Simulation summary

Calculations on Cs2AgSbCl6 double perovskite (Fm-3m) with r²SCAN yield a volume of 30.7 Å³ per atom. When it is measured, the volume is 30.32 Å³/atom (213 K, diffraction).

Calculations on In₂GaAs₃ (Imm2, no. 44) with PBEsol yield a volume of 26.3 Å³ per atom.

Calculations on Ag₃Sb (Pmmn, no. 59) with PBEsol yield a volume of 18.6 Å³ per atom. As measured, it has a volume of 19.03 Å³/atom (diffraction).

With PBEsol, we obtain for cubic AlSb a volume of 29.3 Å³ per atom. Experiment gives AlSb (F-43m) a volume of 28.86 Å³/atom (diffraction).

Calculations on ordered Zn₀.₂₅Hg₀.₂₅Cd₀.₅Te (C2, no. 5) with PET-OMat-S (machine-learned potential) yield a volume of 34.7 Å³ per atom.

Calculations on ordered Hf₀.₇₅Zr₀.₂₅S₂ (P2/m, no. 10) with rev-vdW-DF2 yield a volume of 21.6 Å³ per atom.

With PBEsol, we obtain for Y₃InGa₃AlN₈ (C222, no. 21) a volume of 11.7 Å³ per atom.

Calculations on ordered Cd₀.₂Hg₀.₂Zn₀.₆S (R3m, no. 160) with PET-OMat-S (machine-learned potential) yield a volume of 22.6 Å³ per atom.

Calculations on Li₅In₄ (P3̄m1, no. 164) with PBEsol yield a volume of 18.7 Å³ per atom.

With PBEsol, we obtain for InGaNAs (P3m1, no. 156) a volume of 18.9 Å³ per atom.

With PBE, we obtain for B₆P₅N (P31m, no. 157) a volume of 10.8 Å³ per atom.

Calculations on Ni₄Al₂BiSb (Pm, no. 6) with PET-OMat-S (machine-learned potential) yield a volume of 15.3 Å³ per atom.

Calculations on TiOCl (Pmmn) with r2SCAN+D3(BJ) yield a volume of 16.0 Å³ per atom. In experiments on it, the volume is 17.14 Å³/atom (diffraction).

With PBEsol, we obtain for 4H-Ge a volume of 22.8 Å³ per atom. Experimentally, Ge (Fd-3m) has a volume of 22.63 Å³/atom (298 K, diffraction).

With MACE-MPA-0 (machine-learned potential), we obtain for C14 SrMg₂ a volume of 31.5 Å³ per atom. In the lab, it shows a volume of 31.40 Å³/atom (diffraction).

With PBEsol, we obtain for IrPd₂NiGe₂ (P4/nmm, no. 129) a volume of 14.4 Å³ per atom.

With GFN1-xTB (tight binding), we obtain for CdGa2O4 (R3m) a volume of 13.4 Å³ per atom.

Calculations on Au₂Ag₇Sn₃ (Amm2, no. 38) with PET-MAD-S 1.6 (machine-learned potential) yield a volume of 19.5 Å³ per atom.

With rev-vdW-DF2, we obtain for ordered NbWS₁.₅Se₂Te₀.₅ (Cm, no. 8) a volume of 20.9 Å³ per atom.

With PBEsol, we obtain for rock-salt HfC a volume of 12.3 Å³ per atom.

Calculations on ordered In₀.₂₅Al₀.₂₅Ga₀.₅As₀.₅Sb₀.₅ (Pm, no. 6) with PBEsol yield a volume of 27.0 Å³ per atom.

With PBEsol, we obtain for Ba₂Pd₄Bi₃As (I4mm, no. 107) a volume of 25.5 Å³ per atom.

Calculations on ordered In₀.₅Ga₀.₅Sb (P3m1, no. 156) with PET-OMat-S (machine-learned potential) yield a volume of 33.4 Å³ per atom.

Calculations on ordered Mg₀.₇₅Zn₀.₂₅S (P4̄3m, no. 215) with PBE yield a volume of 22.3 Å³ per atom.

With LDA, we obtain for Zr₃Si₃N₈ (Pm, no. 6) a volume of 13.2 Å³ per atom.

With MACE-MPA-0 (machine-learned potential), we obtain for Zr3TiN2 (Amm2) a volume of 15.2 Å³ per atom.

With SevenNet-l3i5 (machine-learned potential), we obtain for chalcopyrite CuInSe2 (I-42d) a volume of 25.4 Å³ per atom. In experiments on it, the volume is 24.29 Å³/atom (diffraction).

With LDA, we obtain for Cd₃Ga₂SnO₈ (Cm, no. 8) a volume of 12.5 Å³ per atom.

Calculations on L12 Fe₃Ni with PBEsol yield a volume of 10.5 Å³ per atom.

With r²SCAN, we obtain for HgInGaSe4 (C2) a volume of 27.5 Å³ per atom.

Calculations on CsZnBr₃ (P6₃/mmc, no. 194) with RPBE yield a volume of 35.2 Å³ per atom.

With PBEsol, we obtain for ordered MgScAl₀.₅Ga₀.₅O₄ (Pm, no. 6) a volume of 11.0 Å³ per atom.